At the PET-OMAD-S (machine-learned potential) level, tetra-auricupride (AuCu) (remark: without LO-TO splitting) shows a highest zone-center phonon frequency of 198 cm-1. According to r²SCAN, gamma-NOTa (-2.4% equibiaxial strain in (100)) (remark: without LO-TO splitting) has a highest zone-center phonon frequency of 977 cm-1. In the lab, unstrained NOTa (P21/c) shows a highest zone-centre phonon of 835 cm⁻¹ (powder, Raman at ambient conditions). According to PET-OMat-S (machine-learned potential), S$_{12}$Sc$_6$Te in R$\bar{3}$, No. 148 (remark: without LO-TO splitting) has a highest zone-center phonon frequency of 322 cm-1. At the HSE level, CrTi$_2$V$_3$ in R$\bar{3}$m, No. 166 (remark: without LO-TO splitting) shows a highest zone-center phonon frequency of 303 cm-1. According to GGA-PBEsol, LuRb$_2$S$_4$Sc in P$\bar{3}$m1, No. 164 (remark: without LO-TO splitting) has a highest zone-center phonon frequency of 337 cm-1. According to r²SCAN, F$_6$SrVZn in P312, No. 149 (remark: without LO-TO splitting) has a highest zone-center phonon frequency of 443 cm-1. According to PET-OMat-S (machine-learned potential), C$_5$Si$_4$Ta in P3m1, No. 156 (remark: without LO-TO splitting) has a highest zone-center phonon frequency of 850 cm-1. At the MACE-MPA-0+D3(BJ) (machine-learned potential) level, H$_2$I$_5$In in P1, No. 1 (remark: without LO-TO splitting) shows a highest zone-center phonon frequency of 1844 cm-1. At the PET-OMat-S (machine-learned potential) level, Co$_2$NiRuSi$_8$ in P4/mmm, No. 123 (remark: without LO-TO splitting) shows a highest zone-center phonon frequency of 398 cm-1. According to GGA-PBEsol, InN in F-43m (-1.2% biaxial strain in the (001) plane) (remark: without LO-TO splitting) has a highest zone-center phonon frequency of 466 cm-1. In experiments on InN (F-43m), the highest zone-centre phonon is 457 cm⁻¹ (film, Raman scattering). At the vdW-DF-C09 level, AsAu$_2$PSr$_2$ in P$\bar{6}$m2, No. 187 (remark: without LO-TO splitting) shows a highest zone-center phonon frequency of 209 cm-1. At the MACE-MPA-0 (machine-learned potential) level, Al5AsSb4 in R3m (+1.5% shear strain between [0001] and [11-20]) (remark: without LO-TO splitting) shows a highest zone-center phonon frequency of 318 cm-1.